Simulation summary

* KOs2O6 in Fd-3m: DFT (PBE) volume 14.7 Å³ per atom; vs experiment: volume = 14.25 Å³/atom (diffraction)
* Ni9Ca5Si4 in R-3m: DFT (r2SCAN) volume 14.9 Å³ per atom